Measurements on InTe (I4/mcm) find a band gap of 0.22 eV (polycrystal, optical absorption).
Task: estimate the HSE06@PBE result for InTe (P-6m2).
Answer: calculated band gap 0.7 eV

Task: estimate the PBE+D3 result for monoclinic ordered Si₂.₅Ge₀.₅C₂ (Cm).
Answer: calculated band gap 0.0 eV

Task: estimate the r2SCAN result for hexagonal WZrS₄ (P6̄m2) (+2% biaxial strain in the (0001) plane, other dimensions held).
Answer: calculated band gap 0.0 eV

Q: What does HSE06@PBE give for rhombohedral calcium carbodiimide (R3̄m)?
A: The calculated band gap is 4.8 eV.

In experiments on SnO2 (phase not stated), the band gap is 3.6 eV (macroscopic bulk).
Q: What does PBE+D3(BJ) give for hexagonal tin(IV) oxide (P6₂22)?
A: The calculated band gap is 2.0 eV.

Q: What does rev-vdW-DF2 give for WMo3Te8 (Imm2) (-3.6% biaxial strain in the (001) plane, other dimensions held)?
A: The calculated band gap is 0.5 eV.

Experimentally, unstrained PbHfO3 (perovskite, Pbam) has a band gap of 3.4 eV (optical measurement).
Task: estimate the PBE result for PbHfO3 (Pbam) (+1% uniaxial strain along [010], other dimensions held).
Answer: calculated band gap 2.7 eV

Task: estimate the PBE result for Pb2GeSi5 (Cm) (-3% uniaxial strain along [010]).
Answer: calculated band gap 0.0 eV

Q: What does HSEsol give for cubic SnTiSr₂O₆ (Fm3̄m) (on the lattice of Sr2ZrSnO6)?
A: The calculated band gap is 4.1 eV.

Q: What does r2SCAN give for LaYCo4Cu4As4 (Pm)?
A: The calculated band gap is 0.0 eV.

Task: estimate the PBE result for tetragonal Mn₂AsCl (P4mm) (-1.2% biaxial strain in the (001) plane).
Answer: calculated band gap 0.0 eV

Task: estimate the PBE result for Ge3Si (P-3m1) (+1% biaxial strain in the (11-20) plane).
Answer: calculated band gap 0.0 eV

Q: What does rVV10 give for trigonal Sn₃ZrSe₈ (P3̄m1) (+1.5% biaxial strain in the (0001) plane, other dimensions held)?
A: The calculated band gap is 0.2 eV.

Task: estimate the SCAN result for rhombohedral FeBi₂ScO₆ (R3) (-0.75% uniaxial strain along [0001]) (remark: not the ground state).
Answer: calculated band gap 1.8 eV

When unstrained InNi2La2 (P4/mbm) is measured, the band gap is 0 eV (a metal, no gap).
Task: estimate the PBE result for tetragonal InNi₂La₂ (P4/mbm) (+1.12% shear strain between [100] and [001]).
Answer: calculated band gap 0.0 eV

Task: estimate the HSE06@PBE result for Pb2MgMoO6 (Fm-3m).
Answer: calculated band gap 3.5 eV

Task: estimate the HSE06 result for Cu4SnBi10 (R3m).
Answer: calculated band gap 0.0 eV

Task: estimate the HSE06@PBE result for trigonal ordered Zn₀.₇₅Hg₀.₂₅S (P3m1).
Answer: calculated band gap 1.8 eV

Q: What does LDA give for trigonal Sn₂W₂SSe₇ (P3m1)?
A: The calculated band gap is 0.0 eV.

Task: estimate the PBE result for Pb2ZrSnO6 (P4mm) (-0.75% biaxial strain in the (100) plane).
Answer: calculated band gap 2.3 eV

Q: What does PBE+D3 give for trigonal ordered InP₀.₅As₀.₅ (P3m1)?
A: The calculated band gap is 0.0 eV.

When TiO2 (phase not stated) is measured, the band gap is 3.2 eV (pure).
Q: What does revTPSS give for tetragonal titanium(IV) oxide (P4₂/nmc)?
A: The calculated band gap is 2.6 eV.

Task: estimate the PBE0 result for trigonal Cd₂AsCl (P3m1).
Answer: calculated band gap 0.0 eV

Task: estimate the GW (G0W0@PBE) result for tetragonal barium dioxide (I4/mmm).
Answer: calculated band gap 4.0 eV

Q: What does PBE give for trigonal ordered CdS₀.₈₇₅Se₀.₁₂₅ (P3m1)?
A: The calculated band gap is 0.9 eV.

Task: estimate the r2SCAN+rVV10 result for orthorhombic SnGeSi₂O₈ (Pmmm).
Answer: calculated band gap 3.1 eV

In the lab, HfO2 (phase not stated) shows a band gap of 5.8 eV (approximate value).
Task: estimate the HSE06 result for cubic hafnium(IV) oxide (Pa3̄).
Answer: calculated band gap 5.4 eV

When unstrained CoGa2O4 (spinel, Fd-3m) is measured, the optical gap is 3.55 eV (single crystal, ellipsometry).
Q: What does PBEsol give for CoGa2O4 (Fd-3m) (+2% uniaxial strain along [110])?
A: The calculated band gap is 0.4 eV.

Q: What does HSE06@PBE give for orthorhombic Cs₂SiP₂ (Ibam) (-1.5% uniaxial strain along [010], other dimensions held)?
A: The calculated band gap is 2.1 eV.

Q: What does rev-vdW-DF2 give for monoclinic ScSbSeTe₂ (Cm)?
A: The calculated band gap is 0.4 eV.

In experiments on Ga0.5Al1.5O3 (alloy, R-3c), the band gap is 7.88 eV (film, XPS energy-loss onset).
Q: What does PBE0@PBE give for rhombohedral ordered Ga₀.₅Al₁.₅O₃ (R3)?
A: The calculated band gap is 7.4 eV.

Q: What does LDA give for rhombohedral Al₂BiLaO₆ (R32) (-1% biaxial strain in the (0001) plane)?
A: The calculated band gap is 2.7 eV.